First-principles data

Within DFT (r2SCAN), a Lu_Sr center in BaSr₂S₃ (Immm, #71) (1 out of 10) is found to have a computed largest gap near EF of 2.671 eV and a computed energy gap between occupied and unoccupied states of 0.000 eV.
Within HISS+SOC, a neutral Oᵢ center in ordered ZnS₀.₇₅Te₀.₂₅ (P4̄m2, #115) (32-site supercell) is found to have a computed largest gap near EF of 2.443 eV and a computed energy gap between occupied and unoccupied states of 2.443 eV.
A H_O center (site 1 of 2) in Cd₅ZnO₆ (C2/m, #12) (1 out of 18) was studied in r2SCAN+rVV10+SOC, where its computed largest gap near EF equals 0.990 eV and its computed energy gap between occupied and unoccupied states equals 0.000 eV. Experimentally, Cd5ZnO6 (alloy, Fm-3m) has a band gap of 1.09 eV (film, ARPES).
Within evGW0@r2SCAN, ordered Cd₀.₂Zn₀.₈S (Cm, #8) is found to have a computed largest gap near EF of 3.144 eV and a computed energy gap between occupied and unoccupied states of 3.144 eV. In the lab, Cd0.2Zn0.8S (alloy, F-43m) shows a band gap of 3.25 eV (film, 190 nm, optical absorption).
An As_Se center (next to 3 Pt) in SnPt₂S₂Se₄ (C2/m, #12) (1 out of 12) was studied in r2SCAN+rVV10+SOC, where its computed largest gap near EF equals 0.236 eV and its computed energy gap between occupied and unoccupied states equals 0.000 eV.
ordered K₀.₄Li₀.₆I (C2/m, #12) was studied in hybrid DFT (HSE06), where its computed largest gap near EF equals 4.913 eV and its computed energy gap between occupied and unoccupied states equals 4.913 eV.
Zr₉Si₁₅GeC₂₃ (P31m, #157) was studied in AM05, where its computed largest gap near EF equals 0.550 eV and its computed energy gap between occupied and unoccupied states equals 0.550 eV.
Within HSE12, Se substituting for O in ZnO (F-43m) (1 in 16) is found to have a computed largest gap near EF of 2.505 eV and a computed energy gap between occupied and unoccupied states of 2.505 eV. Measurements on undoped ZnO (zinc blende, F-43m) find a band gap of 3.27 eV.
Within B1WC, a S_Te center (site 2 of 4) in CdZn₆Se₃Te₄ (Cm, #8) (1 out of 12) is found to have a computed largest gap near EF of 1.370 eV and a computed energy gap between occupied and unoccupied states of 1.370 eV.
Ga₃B₄P₇ (I4̄m2, #119) was studied in HISS, where its computed largest gap near EF equals 1.495 eV and its computed energy gap between occupied and unoccupied states equals 1.495 eV.
Within HSEsol, a vanadium substitutional on tellurium in gamma-tellurium dioxide (P2₁2₁2₁, #19) (1 out of 8) (remark: doubtful) is found to have a computed largest gap near EF of 2.861 eV. As measured, undoped TeO2 (amorphous) has an optical gap of 3.37 eV.
A neutral Sc_Al center in Y₂ScAlN₄ (I4̄, #82) (40-site supercell) was studied in OFR2, where its computed largest gap near EF equals 2.176 eV and its computed energy gap between occupied and unoccupied states equals 2.176 eV.
Within optB88-vdW, a neutral V_P center (site 3 of 7) in InGa₂Al₄P₇ (Imm2, #44) (28-site supercell) is found to have a computed largest gap near EF of 0.739 eV and a computed energy gap between occupied and unoccupied states of 0.000 eV.
Within DSH, a neutral V_Cl center in KCu₂BiCl₆ (P1̄, #2) (30-site supercell) is found to have a computed largest gap near EF of 3.104 eV, a computed energy gap between occupied and unoccupied states of 3.104 eV, a total spin moment per cell of 1 μB and a maximum site-projected spin moment of 0.410 μB.
Within hybrid DFT (HSE06), a neutral V_Bi center (6-fold site) in ScBi₃O₆ (P2₁/c, #14) (40-site supercell) is found to have a computed largest gap near EF of 1.921 eV and a computed energy gap between occupied and unoccupied states of 0.000 eV.
A Ga_Zn center in ordered Mg₀.₇₅Zn₀.₂₅O (P4̄3m, #215) (1 out of 4) was studied in hybrid DFT (HSE06), where its computed largest gap near EF equals 4.013 eV and its computed energy gap between occupied and unoccupied states equals 0.000 eV.
Within DD-PBE0, lanthanum(III) tungstate (La₂W₃O₁₂) (C2/c, #15) is found to have a computed largest gap near EF of 6.314 eV and a computed energy gap between occupied and unoccupied states of 6.314 eV.
An atomically thin sheet of CaPb₂Br₆ was studied in hybrid DFT (HSE06), where its computed largest gap near EF equals 4.010 eV and its computed energy gap between occupied and unoccupied states equals 4.010 eV.
Within r2SCAN+rVV10, a neutral V_H center (2-fold site) in Rb₂CrH₅ (P4/mmm, #123) (32-site supercell) (remark: not the ground state) is found to have a computed largest gap near EF of 0.925 eV and a computed energy gap between occupied and unoccupied states of 0.925 eV.
Te substituting for Cu in delafossite ScCuO2 (R-3m) (1 in 7) was studied in hybrid DFT (HSE06), where its computed largest gap near EF equals 2.117 eV, its computed energy gap between occupied and unoccupied states equals 0.000 eV, its total spin moment per cell equals 1 μB and its maximum site-projected spin moment equals 0.321 μB. In the lab, undoped ScCuO2 (3-layer polytype, R-3m) shows an optical gap of 3.88 eV (powder, UV-vis absorption spectra).
Within HISS, a neutral Pt_Se center (site 3 of 4) in a sheet of Hf₂PtSe₄Te₂ (27-site supercell) (remark: doubtful) is found to have a computed largest gap near EF of 0.677 eV and a computed energy gap between occupied and unoccupied states of 0.677 eV.
Within HSE12s, a neutral S_Pb center (site 1 of 6) in Pb₆SnS₃Se₄ (P1, #1) (28-site supercell) is found to have a computed largest gap near EF of 0.495 eV and a computed energy gap between occupied and unoccupied states of 0.495 eV.
Within B3LYP, a Bi_Co center in Co₄B₆O₁₃ (I4̄3m, #217) (1 out of 8) (remark: not the ground state) is found to have a computed largest gap near EF of 2.616 eV, a total spin moment per cell of 20 μB and a maximum site-projected spin moment of 2.603 μB.
Within hybrid DFT (HSE06), a neutral V_La center in LaCuCdAs₂ (P3m1, #156) (45-site supercell) is found to have a computed largest gap near EF of 0.554 eV and a computed energy gap between occupied and unoccupied states of 0.000 eV.